{"formula": "HfZrCN", "sg": "P4/mmm", "xc": "PBEsol", "volume [Å³ per atom]": 12.0}
{"formula": "ordered Ge0.5Sn0.5C", "sg": "P-6m2", "xc": "rev-vdW-DF2", "remark": "doubtful", "cell parameter along the c axis [Å]": 6.806}
{"formula": "SiO2", "sg": "P6222", "case": "biaxially strained by +1% in the (0001) plane, cell otherwise fixed", "xc": "PBEsol", "remark": "doubtful", "reciprocal of the direction-averaged inverse hole effective mass [mₑ]": 2.901, "total energy per atom referenced to zero strain [meV per atom]": 2.123}
{"formula": "CaSrSn2O6", "sg": "P4/mmm", "xc": "PBE", "remark": "doubtful", "reciprocal of the direction-averaged inverse hole effective mass [mₑ]": 1.046}
{"formula": "Ir", "sg": "P63/mmc", "xc": "MEAM (force field)", "energy relative to fcc [meV per atom]": 20.07}
{"formula": "D022 TaAl3", "sg": "I4/mmm", "case": "at the lattice parameters of MoAl3", "xc": "WC", "DOS near EF (about ±0.2 eV) [states/eV per atom]": 0.147}
{"formula": "Cs2AgInI6", "sg": "P4/mmm", "xc": "PBEsol", "enthalpy of formation [eV atom⁻¹]": -1.03}
{"formula": "In2GaAlO6", "sg": "R3", "case": "at 5 GPa", "xc": "PBE0", "theoretical band gap [eV]": 4.46}
{"formula": "ordered PtGe0.5Si0.5", "sg": "Cm", "xc": "LDA", "volume [Å³ per atom]": 15.3}
{"formula": "HfZrNbSe6", "sg": "P3m1", "xc": "r2SCAN+rVV10", "remark": "doubtful: it includes the strain energy of another functional's geometry", "enthalpy of formation [eV atom⁻¹]": -1.33}
{"formula": "ordered PdGe0.25Si0.75", "sg": "R3", "xc": "PBEsol", "DOS near EF (about ±0.2 eV) [states/eV per atom]": 0.304}
{"formula": "B1 CdSe", "case": "initial space group Pmmn", "xc": "PBE+D3(BJ)", "volume [Å³ per atom]": 22.7, "expt.": "CdSe (P63mc): volume = 28.05 Å³/atom (diffraction)"}
{"formula": "ordered Sn2.5Ge0.5C2", "sg": "R3m", "case": "10 GPa", "xc": "r²SCAN", "DOS near EF (about ±0.2 eV) [states/eV per atom]": 0.139}
{"formula": "ordered AlSe0.5S0.5", "sg": "R3m", "xc": "PBEsol+D3", "volume [Å³ per atom]": 22.4}
{"formula": "hexagonal BN", "case": "-2% biaxial strain parallel to (0001)", "xc": "rev-vdW-DF2", "electron effective mass [mₑ]": 0.52}
{"formula": "Si2GeO6", "sg": "C222", "case": "-0.8% biaxial strain in the (001) plane", "xc": "PBE", "lattice constant a [Å]": 5.126, "b-axis length [Å]": 9.030, "cell parameter along the c axis [Å]": 5.756, "mass per unit volume [g/cm³]": 2.803, "⟨dNN⟩ [Å]": 1.636, "shortest Ge–X distance (X in the first shell) [Å]": 1.742}
{"formula": "PdMg2Zn", "sg": "P4/mmm", "xc": "MACE-MPA-0 (machine-learned potential)", "bulk modulus [GPa]": 66}
{"formula": "low-temperature argyrodite Ag8SnSe6", "case": "-1.5% biaxial strain parallel to (001)", "xc": "r²SCAN", "theoretical band gap [eV]": 0.39, "expt.": "unstrained Ag8SnSe6 (Pmn21): band gap = 0.82 eV"}
{"formula": "antiferrodistortive SrTiO3", "case": "+1% [001] uniaxial strain", "xc": "r²SCAN", "remark": "without LO-TO splitting", "highest-frequency Γ mode without LO–TO splitting [cm-1]": 827, "expt.": "unstrained SrTiO3 (cubic perovskite, Pm-3m): highest zone-centre phonon = 544 cm⁻¹ (single crystal, 300 K, infrared ellipsometry)"}
{"formula": "NiSi2", "sg": "Fm-3m", "xc": "RPBE", "DOS near EF (about ±0.2 eV) [states/eV per atom]": 0.308, "⟨vF⟩ [10⁵ m/s]": 6.900}
{"formula": "La2NiCuSb4", "sg": "P-4m2", "xc": "revPBE", "enthalpy of formation [eV atom⁻¹]": -0.67}
{"formula": "Ti", "sg": "Im-3m", "xc": "r²SCAN", "DOS near EF (about ±0.2 eV) [states/eV per atom]": 2.225, "⟨vF⟩ [10⁵ m/s]": 3.025}
{"formula": "Mo2CoNiSi2", "sg": "R-3m", "case": "biaxially strained by +2% in the (0001) plane, cell otherwise fixed", "xc": "optB88-vdW", "DOS near EF (about ±0.2 eV) [states/eV per atom]": 0.629}
{"formula": "BiFeO3", "sg": "R3c", "case": "5 GPa", "xc": "PBEsol", "bulk modulus [GPa]": 142, "expt.": "BiFeO3 (R3c) at ambient pressure: bulk modulus = 100 GPa (powder, synchrotron XRD in a diamond anvil cell at room temperature)"}
{"formula": "VTaC2", "sg": "P2/m", "xc": "PBE+rVV10L", "DOS near EF (about ±0.4 eV) [states/eV per atom]": 0.472}
{"formula": "Pb3Ti2SnO9", "sg": "P4/mmm", "xc": "optB88-vdW", "enthalpy of formation [eV atom⁻¹]": -2.27}
{"formula": "Cu2NiTi3S8", "sg": "R-3m", "xc": "CHGNet 0.3.0 (machine-learned potential)", "volume [Å³ per atom]": 17.5}
{"formula": "Li2TaNbO6", "sg": "P4/m", "xc": "PBE", "C33 [GPa]": 466.1, "C44 [GPa]": 67.10, "isotropic Poisson ratio (VRH)": 0.225, "vL (polycrystal) [km/s]": 7.116, "vt (polycrystal) [km/s]": 4.241, "θD from elastic constants [K]": 617.9}
{"formula": "AgAuClBr", "sg": "P3m1", "xc": "PBEsol", "enthalpy of formation [eV atom⁻¹]": -0.13}
{"formula": "AgGaSTe", "sg": "R3m", "xc": "PBEsol", "volume [Å³ per atom]": 25.5}
{"formula": "ScTaTi4", "sg": "F-43m", "xc": "PBE", "net magnetic moment μ [Bohr magnetons per atom]": 1.05}
{"formula": "LaPd2", "sg": "P6/mmm", "case": "-1% biaxial strain parallel to (0001)", "xc": "PBE", "theoretical band gap [eV]": 0.00}